{"formula": "CrBAsO", "sg": "Pmc2_1, No. 26", "xc": "r2SCAN meta-GGA", "remark": "has imaginary modes", "largest imaginary phonon frequency [1/cm]": -128}
{"formula": "BaAgBi", "sg": "P63/mmc", "xc": "r²SCAN with spin–orbit coupling", "remark": "The undoped crystal's own electrons and holes change the coefficient by 10 μV/K or more up to 10¹⁹ per cm³ at 300 K, up to 10¹⁹ at 600 K and up to 10²⁰ at 900 K, and the second set's often at heavier doping and lower temperature too. Those values, of which some even have their sign reversed, hang on the overlap, and on giving electrons and holes the same relaxation time. r2SCAN can close a real gap", "ratio of a-axis electrical conductivity to relaxation time at 300 K without doping [×10¹⁸ per Ω m s]": 2.9, "ratio of a-axis electrical conductivity to relaxation time at 600 K without doping [×10¹⁸ per Ω m s]": 6.7, "ratio of a-axis electrical conductivity to relaxation time at 900 K without doping [×10¹⁸ per Ω m s]": 11, "c-axis electrical conductivity per relaxation time σ/τ of the undoped material at 300 K [×10¹⁸ per Ω m s]": 0.71, "c-axis electrical conductivity per relaxation time σ/τ of the undoped material at 600 K [×10¹⁸ per Ω m s]": 1.5, "c-axis electrical conductivity per relaxation time σ/τ of the undoped material at 900 K [×10¹⁸ per Ω m s]": 2.5}
{"formula": "brownmillerite Sr2In2O5", "xc": "r²SCAN with spin–orbit coupling", "ratio of a-axis electrical conductivity to relaxation time at 900 K without doping [×10¹⁸ per Ω m s]": 0.00046, "undoped electrical conductivity over relaxation time along the b axis at 900 K [×10¹⁸ per Ω m s]": 0.00065, "c-axis electrical conductivity per relaxation time σ/τ of the undoped material at 900 K [×10¹⁸ per Ω m s]": 0.00084}
{"formula": "ordered Bi2Se1.5S1.5", "sg": "Pmc2_1, No. 26", "xc": "r²SCAN+rVV10", "Bi RMS displacement per axis at 0 K [Å]": 0.038, "Se RMS displacement per axis at 0 K [Å]": 0.045, "S RMS displacement per axis at 0 K [Å]": 0.055}
{"formula": "BaAgBiSe3", "sg": "P21/m", "xc": "r²SCAN+rVV10", "vibrational contribution to the free energy at 50 K [meV atom⁻¹]": 17, "vibrational contribution to the free energy at 100 K [meV atom⁻¹]": 9, "vibrational contribution to the free energy at 200 K [meV atom⁻¹]": -21, "vibrational contribution to the free energy at 298 K [meV atom⁻¹]": -64, "vibrational contribution to the free energy at 600 K [meV atom⁻¹]": -238, "vibrational contribution to the free energy at 1000 K [meV atom⁻¹]": -529}
{"formula": "ordered MgHf0.5Zr0.5N2", "sg": "P2/m, No. 10", "case": "600 K", "xc": "r2SCAN meta-GGA", "frequency below which phonons contribute 50% of κL [1/cm]": 86, "frequency below which phonons contribute 90% of κL [1/cm]": 352}
{"formula": "La2Cu2O5", "sg": "C2/m, No. 12", "case": "300 K", "xc": "r2SCAN meta-GGA", "median mean free path of heat carriers [nm]": 30, "κ-weighted median phonon speed [km/s]": 2.8, "median τph (heat carriers) [ps]": 9.4}
{"formula": "WSeS (tungsten sulfide selenide)", "sg": "P-3m1, No. 164", "xc": "r²SCAN+rVV10 and r²SCAN", "frequency of the strongest IR mode [1/cm]": 252, "integrated IR intensity (strongest peak) [km/mol]": 15.0, "sum of IR intensities [km/mol]": 20.9, "max. polar LO freq. [1/cm]": 429}
{"formula": "CuMg2InSe4", "sg": "Cm, No. 8", "case": "holes", "xc": "HSE06 with spin–orbit coupling", "highest power factor normalised by the relaxation time at 300 K [×10¹⁰ W/(m K² s)]": 10, "highest power factor normalised by the relaxation time at 600 K [×10¹⁰ W/(m K² s)]": 24, "highest power factor normalised by the relaxation time at 900 K [×10¹⁰ W/(m K² s)]": 37}
{"formula": "FeS", "sg": "Cmme", "case": "at 600 K", "xc": "r²SCAN+rVV10", "frequency below which phonons contribute 50% of κL [1/cm]": 61, "frequency below which phonons contribute 90% of κL [1/cm]": 134}
{"formula": "Ba2AgScO4", "sg": "P4/mmm, No. 123", "case": "holes", "xc": "r²SCAN with spin–orbit coupling", "highest power factor normalised by the relaxation time at 300 K [×10¹⁰ W/(m K² s)]": 20, "highest power factor normalised by the relaxation time at 600 K [×10¹⁰ W/(m K² s)]": 41, "highest power factor normalised by the relaxation time at 900 K [×10¹⁰ W/(m K² s)]": 52}
{"formula": "CsSn2Br5", "sg": "I4/mcm, No. 140", "xc": "r²SCAN+rVV10", "theoretical minimum direct energy gap [eV]": 2.82, "theoretical band gap with SOC [eV]": 2.54, "expt.": "optical gap = 3.3 eV (powder, diffuse reflectance)"}
{"formula": "YCu2Ge2", "sg": "I4/mmm", "xc": "r2SCAN meta-GGA", "percent change in lattice parameter a per 1% change in volume": 0.35, "percent change in lattice parameter c per 1% change in volume": 0.30}
{"formula": "ZnBeS2", "sg": "Pmn21", "case": "electrons", "xc": "r²SCAN with spin–orbit coupling", "Seebeck coefficient (1e+18 cm⁻³ doping, 300 K) [uV/K]": -394, "Seebeck coefficient (1e+19 cm⁻³ doping, 300 K) [uV/K]": -205, "Seebeck coefficient (1e+20 cm⁻³ doping, 300 K) [uV/K]": -86, "Seebeck coefficient (1e+21 cm⁻³ doping, 300 K) [uV/K]": -29}
{"formula": "HoD3-type terbium(III) hydride", "xc": "r2SCAN meta-GGA", "remark": "has imaginary modes; without LO-TO splitting", "highest-frequency Γ mode without LO–TO splitting [1/cm]": 1385}
{"formula": "InAlRuO6", "sg": "P-31c, No. 163", "xc": "r2SCAN meta-GGA", "average vibrational frequency of the indium atoms [1/cm]": 151, "average vibrational frequency of the aluminum atoms [1/cm]": 387, "average vibrational frequency of the ruthenium atoms [1/cm]": 271, "average vibrational frequency of the oxygen atoms [1/cm]": 461}